{"formula": "In6P3SbAs2", "sg": "P31m", "xc": "GFN1-xTB (tight binding)", "VRH shear modulus G [GPa]": 17.62, "E_Hill [GPa]": 48.09, "highest Gamma-point phonon wavenumber of the calculated cell [cm^-1]": 326.6, "Hill-averaged Poisson ratio": 0.364, "Vickers hardness HV from an empirical formula [GPa]": 2.661, "polycrystalline longitudinal sound velocity [km s⁻¹]": 3.990}
{"formula": "LiZn", "sg": "Pm-3m", "case": "(110) surface, film thickness 10.7 Å", "xc": "MS2", "remark": "doubtful: it includes the strain energy of another functional's geometry", "E_surf [J m-2]": 0.81}
{"formula": "AgTaS3", "sg": "Cmcm", "case": "point defect Nb_Ta, site fraction 1/6", "xc": "r2SCAN+rVV10", "remark": "doubtful: it includes the strain energy of another functional's geometry", "substitution energy [eV]": 0.00}
{"formula": "SiC", "sg": "Cmc21", "case": "N substituting for C (site 1 of 2), under +2% of biaxial strain in the (11-20) plane, 1 in 16", "xc": "DFT-PBEsol", "substitution energy [eV]": -0.20}
{"formula": "InScZnO4", "sg": "R3m", "xc": "MACE-MPA-0 (machine-learned potential)", "VRH shear modulus G [GPa]": 50.08, "E_Hill [GPa]": 133.7, "elastic tensor component C11 [GPa]": 218.6, "elastic tensor component C12 [GPa]": 130.9, "elastic tensor component C13 [GPa]": 79.54, "elastic tensor component C33 [GPa]": 204.5}
{"formula": "R8 Ge", "sg": "R-3", "case": "(11-20) surface, 12.3 Å film, hydrogen-capped", "xc": "DFT-PBEsol", "EA [eV]": 3.99}
{"formula": "Al2InGa3Sb6", "sg": "P31m", "case": "(10-10) surface, film thickness 6.6 Å", "xc": "DFT-PBEsol", "EA [eV]": 4.51}
{"formula": "In2O3", "sg": "P2_1/m", "xc": "DFT (r2SCAN)", "density ρ [g cm⁻³]": 7.571, "average nearest-neighbor distance ⟨dNN⟩ [Å]": 2.163, "a-axis length [Å]": 8.833, "b-axis lattice constant [Å]": 3.236, "lattice constant c [Å]": 8.945, "lattice angle β of the conventional cell [°]": 107.7, "experiment": "In2O3 (Ia-3): density 7.2 g/cm³"}
{"formula": "Ta3SiC4", "sg": "P-43m", "xc": "DFT (LDA)", "electronic density of states near the Fermi level (within about 0.4 eV) [states/eV per atom]": 0.555}
{"formula": "Ge3Si3N8", "sg": "R3", "case": "neutral point defect Va_N (next to 2 Ge and 1 Si), 28-atom simulation cell, with respect to the elemental phases", "xc": "SevenNet-0 (machine-learned potential)", "ΔEf [eV]": 2.50}
{"formula": "Si7C", "sg": "P-4m2", "case": "point defect O_C, site fraction 1/4", "xc": "DFT-PBE", "electronic density of states near the Fermi level (within about 0.4 eV) [states/eV per atom]": 0.050}
{"formula": "BaAl2Te4", "sg": "I422", "case": "(100) surface, film thickness 12.7 Å", "xc": "DFT-PBEsol", "EA [eV]": 3.62}
{"formula": "BaS", "sg": "P6_3/mmc", "case": "(11-20) surface, film thickness 10.9 Å", "xc": "DFT-PBEsol", "E_surf [J m-2]": 0.65}
{"formula": "Cd2SeTe", "sg": "P3m1", "case": "(11-20) surface, 8.9 Å film", "xc": "PET-OMAD-S (machine-learned potential)", "E_surf [J m-2]": 0.23}
{"formula": "SnGe2N4", "sg": "P2_1/m", "case": "(010) surface, film thickness 8.0 Å", "xc": "DFT (LDA)", "ionization energy [eV]": 5.99}
{"formula": "InAlPSb", "sg": "R3m", "case": "(11-20) surface, film thickness 8.6 Å", "xc": "DFT (r2SCAN)", "average nearest-neighbor distance ⟨dNN⟩ [Å]": 2.467, "film thickness t from the outermost nuclear positions [Å]": 7.226, "minimum distance between any two atoms [Å]": 2.308}
{"formula": "wurtzite InAs", "sg": "P6_3mc", "case": "(10-10) surface, film thickness 11.2 Å", "xc": "DFT (r2SCAN)", "computed smallest direct gap [eV]": 0.886, "experiment": "InAs (wurtzite, P63mc): band gap 0.44 eV (nanostructure, 300 K, polarized photocurrent spectroscopy)"}
{"formula": "monoclinic ZnWO4", "case": "neutral point defect Va_W, 24-atom simulation cell, with respect to the elemental phases", "xc": "DFT-PBEsol", "ΔEf [eV]": 16.89}
{"formula": "TiSiO4", "sg": "F-43m", "case": "neutral point defect Va_O, 24-atom simulation cell, with respect to the elemental phases", "xc": "SevenNet-l3i5 (machine-learned potential)", "ΔEf [eV]": 5.76}
{"formula": "AuCu", "sg": "P-6m2", "case": "(11-20) surface, film thickness 7.1 Å", "xc": "DFT-PBE", "electronic density of states near the Fermi level (within about 0.2 eV) [states/eV per atom]": 0.336}
{"formula": "Cs4IrPtF12", "sg": "P-3m1", "case": "neutral point defect H_i, 36-atom simulation cell, with respect to the elemental phases", "xc": "MACE-MPA-0 (machine-learned potential)", "ΔEf [eV]": -0.34}
{"formula": "rocksalt TiN", "case": "(001) surface, film thickness 12.7 Å", "xc": "DFT-PBE", "E_surf [J m-2]": 1.20}
{"formula": "bcc Fe", "sg": "Im-3m", "case": "(001) surface, film thickness 5.7 Å", "xc": "DFT-PBE", "average nearest-neighbor distance ⟨dNN⟩ [Å]": 2.439, "film thickness t from the outermost nuclear positions [Å]": 4.289, "minimum distance between any two atoms [Å]": 2.439}
{"formula": "2H Cu3Al martensite", "case": "(100) surface, film thickness 8.3 Å", "xc": "EAM (force field)", "E_surf [J m-2]": 1.24}